When the (101) surface of Au2ZnAt4 in I-42m (11.4 Å film) is calculated with hybrid DFT (HSE06), the calculated band gap is 1.89 eV.

When Nb2Al3Pt3 in Pmmn, #59 is calculated with DFT (LDA), the calculated band gap is 0.00 eV.

When the (110) face of Ga2SnTe in I-42d, #122 (13.1 Å thick film) is calculated with DFT-PBEsol, the calculated band gap is 0.37 eV.

When Zr3N2 in R-3c, #167 is calculated with BLYP, the calculated band gap is 0.00 eV.

When the (100) face of Ca2PF in Pmmn, #59 (9.6 Å thick film) is calculated with DFT (r2SCAN), the calculated band gap is 0.00 eV.

We ran hybrid DFT (HSE06) on the (110) face of La2ZnIn in P4/mmm, #123 (5.3 Å thick film) and found that its calculated band gap is 0.00 eV.

We ran DFT-PBEsol on Fr2NaAlCl6 in Fm-3m, #225 and found that its calculated band gap is 4.01 eV.

We ran DFT (r2SCAN) on the (010) face of CaZn2Sb2 in Amm2, #38 (12.9 Å thick film) and found that its calculated band gap is 0.00 eV. As measured, bulk CaZn2Sb2 (P-3m1) has a band gap of 0.26 eV (polycrystal, thermal gap from the Seebeck maximum).

We ran hybrid DFT (HSE06) on the (001) face of Ca4PtAu in C2/c, #15 (5.5 Å thick film) and found that its calculated band gap is 0.00 eV.

We ran hybrid DFT (HSE06) on the (11-20) surface of LiCrSe2 in P-3m1 (10.9 Å film) and found that its calculated band gap is 0.96 eV.

We ran LAK on ordered CaLaAl0.5Ga0.5S4 in Pm, #6 and found that its calculated band gap is 2.25 eV.

We ran DFT (r2SCAN) on the (100) surface of GdPtSi in I41md (8.2 Å film) and found that its calculated band gap is 0.00 eV.

When Zr3S2Se4 in R3 is calculated with rev-vdW-DF2, the calculated band gap is 0.39 eV.

We ran hybrid DFT (HSE06) on the (100) face of ordered In0.4Ga0.2Al0.4Sb in I-4m2, #119 (4.5 Å thick film) and found that its calculated band gap is 1.48 eV.

When the (001) surface of CsZnI3 in C2/m (12.3 Å film) is calculated with HSEsol, the calculated band gap is 4.40 eV.

We ran evGW0@PBEsol on ScNbCo2Sb2 in Pmn21, #31 and found that its calculated band gap is 1.10 eV.

When the (110) surface of Pd8AgTe2 in C2/m (7.8 Å film) is calculated with hybrid DFT (HSE06), the calculated band gap is 0.00 eV.

When NbW2Mo8 in C2/m is calculated with hybrid DFT (HSE06), the calculated band gap is 0.00 eV.

When BaCuSb in P63/mmc, #194 is calculated with hybrid DFT (HSE06), the calculated band gap is 0.19 eV.

When Ta6Mo2W3Co in Immm, #71 is calculated with HSE12, the calculated band gap is 0.00 eV.

When SrTiO3 in P21/m, #11 is calculated with HSE12s, the calculated band gap is 6.07 eV. When SrTiO3 (perovskite, Pm-3m) is measured, the band gap is 3.25 eV (indirect).

We ran MS-PBEl on the (001) face of RuRh2 in I4/mmm, #139 (22.7 Å thick film) and found that its calculated band gap is 0.00 eV.

When ZnTeO3 in Pnma, #62 is calculated with DFT-PBEsol, the calculated band gap is 2.87 eV.

When the (001) face of HgP2 in P43212, #96 (14.7 Å thick film) is calculated with hybrid DFT (HSE06), the calculated band gap is 1.96 eV.

When the (110) face of Y5Ru4Ni in P4/mmm, #123 (4.8 Å thick film) is calculated with r2SCAN+rVV10, the calculated band gap is 0.00 eV.

When Sc4CSn2 in I4/mmm is calculated with MS0, the calculated band gap is 0.00 eV.

When the (110) face of Ba4SrAu in P21/m, #11 (10.6 Å thick film) is calculated with MS0, the calculated band gap is 0.00 eV.

We ran hybrid DFT (HSE06) on the (110) face of Ti2CoIn in C2/m, #12 (9.0 Å thick film) and found that its calculated band gap is 0.00 eV.

We ran DFT (r2SCAN) on a (100) film of SrAu4ZnIn (about 7 Å thick) and found that its calculated band gap is 0.00 eV.

We ran hybrid DFT (HSE06) on NiZrGeAs in P4/nmm and found that its calculated band gap is 0.00 eV.

We ran DFT-PBEsol on the (101) face of Sc2BiO2 in I4/mmm, #139 (3.5 Å thick film) and found that its calculated band gap is 0.00 eV.

When TiVWMn in F-43m is calculated with PBEsol+DMFT, the calculated band gap is 0.00 eV.